First-principles data

Rb2SnBrI3 (space group Immm) was studied in r²SCAN+D3(BJ)-ATM, where its calculated minimum direct energy gap equals 0.986 eV.

Within TASK, alpha-N (space group Pa-3) is found to have a calculated minimum direct energy gap of 8.740 eV. In the lab, N2 (Pa-3) shows an optical gap of 8.5 eV (film, 6 K, VUV absorption).

Al₂PAs (space group P3m1) (+1.5% strain applied along the [0001] axis) was studied in GGA-PBEsol, where its ΔE vs. the undeformed cell equals 2.136 meV/atom and its applied uniaxial stress (σ > 0 for tension) equals 2.127 GPa.

AlB3P2As2 (space group Cmm2) (on the lattice of AlB3P2Sb2) was studied in PET-OMat-S (machine-learned potential) (remark: without LO-TO splitting), where its top zone-centre optical mode equals 590 cm^-1.

KIF₂ (space group P6₃/mmc) was studied in PET-MAD-S 1.6 (machine-learned potential), where its volume per atom equals 26.1 A^3/atom.

Ag₂HgSe₄ (space group I4₁/a) was studied in r²SCAN (remark: doubtful: the gap is so narrow that the bands may be crossed or inverted), where its calculated electronic band gap equals 0.13 eV.

Within GGA-PBEsol, K₂SrMgBi₂ (space group P-4m2) is found to have a volume per atom of 38.3 A^3/atom.

Within GGA-PBEsol, HfCr₅Ga₂ (space group P-4m2) is found to have a formation energy per atom of 0.02 eV per atom.

In₃BNSb₃ (space group R3m) was studied in PET-OMat-S (machine-learned potential), where its elastic tensor component C44 equals 17.30 GPa, its ν_VRH equals 0.353, its empirical Vickers hardness estimate equals 2.129 GPa, its isotropic aggregate V_P equals 3.223 km s⁻¹, its S-wave velocity of the polycrystalline material equals 1.537 km s⁻¹ and its Debye temperature from elastic wave velocities equals 174.7 K.

Within PBEsol+SOC, LaCoAgSi₂ (space group F222) is found to have a net magnetic moment μ of 0.24 μB per atom.

Within GW (G₀W₀@r²SCAN), CaInSI (space group R3m) is found to have a calculated electronic band gap of 2.92 eV.

Within HSE, Ag3BiSe4 (space group I-42m) (remark: without LO-TO splitting) is found to have a top zone-centre optical mode of 197 cm^-1.

TiNbAu (space group P4/nmm) (at 16 GPa) was studied in HSE, where its density of states N(E) averaged over approximately E_F ± 0.2 eV equals 0.680 states/eV per atom.

Within MN15, GaAlPSb (space group P-4m2) (at 6 GPa) is found to have a calculated minimum direct energy gap of 2.248 eV.

Within GGA-PBEsol, K₂CaPbBr₆ (space group R3) (remark: without LO-TO splitting) is found to have a top zone-centre optical mode of 181 cm^-1.

Within PBEsol+D3(BJ), Na₃Ca₃AsSb₂ (space group P-62m) is found to have a calculated electronic band gap of 1.13 eV.

Mg₂CuIn (space group Cmmm) was studied in LDA, where its volume per atom equals 18.1 A^3/atom.

Within N12, Ca₂MgO₃ (space group P-3m1) is found to have a hole conductivity effective mass (directional harmonic mean) of 0.964 m_0, a polycrystalline shear modulus in the Voigt-Reuss-Hill approximation of 79.01 GPa, a Hill Young's modulus E_H of 196.5 GPa, an elastic tensor component C11 of 226.2 GPa and an elastic tensor component C12 of 84.73 GPa.

Within MACE-MPA-0 (machine-learned potential), ScHf₂NbO₈ (space group I-4) (remark: without LO-TO splitting) is found to have a top zone-centre optical mode of 786 cm^-1.

SnHfSiGeO₇ (space group P1) was studied in r²SCAN+D3(BJ)-ATM, where its static dielectric constant ε_0 equals 20.1.

Within GGA-PBEsol, V₆Mo₃MnCr₂ (space group Cmmm) (under uniaxial strain of +2.4% in the [010] direction, other dimensions fixed) (remark: without LO-TO splitting) is found to have a top zone-centre optical mode of 332 cm^-1.

LaPdAs (space group Cmcm) was studied in TPSS, where its calculated electronic band gap equals 0.00 eV.

CsNa₂LaCl₆ (space group R3) was studied in HSE, where its calculated minimum direct energy gap equals 6.586 eV.

Within GGA-PBEsol, AgSb (space group Amm2) is found to have a calculated electronic band gap of 0.00 eV.

Fr2CuAgSO3 (space group Cm) was studied in AM05+U, where its volume per atom equals 28.0 A^3/atom.

BaCu₃O₄ (space group Cmmm) (under biaxial strain of +2% in the (010) plane) was studied in GGA-PBEsol, where its lowest optical phonon frequency at Γ (imaginary shown as negative) equals 94.88 cm^-1.

Within GGA-PBEsol, LaZnGa₃ (space group I4mm) is found to have a lowest optical phonon frequency at Γ (imaginary shown as negative) of 51.85 cm^-1, an ab-plane electron-phonon resistivity at 300 K of 17.48 μΩ-cm, a phonon-induced electrical resistivity in the c direction at 300 K of 38.31 μΩ-cm, an electron-phonon coupling parameter of 0.302 and a mean free path l_e of conduction electrons at 300 K of 11.14 nm.

Within r²SCAN, Y2ZnC (space group P63/mmc) is found to have a calculated electronic band gap of 0.00 eV.

Within GLLB-SC, beta-PbO (space group Pbcm) is found to have a calculated electronic band gap of 3.85 eV. When it is measured, the band gap is 2.7 eV (β-PbO massicot, orthorhombic).

Within GGA-PBEsol, Ba₂RuAlO₆ (space group Fm-3m) (remark: not the ground state) is found to have a density of states N(E) averaged over approximately E_F ± 0.2 eV of 0.249 states/eV per atom, a DOS spin polarization near E_F of 41.67 % and a maximum local spin moment of 1.460 Bohr magnetons.

Within AM05, Ba₂HfTiRh₂P₄ (space group C222) is found to have a volume per atom of 20.6 A^3/atom.

NaAg4Br5 (space group I4/mmm) was studied in HSE, where its calculated electronic band gap equals 2.24 eV.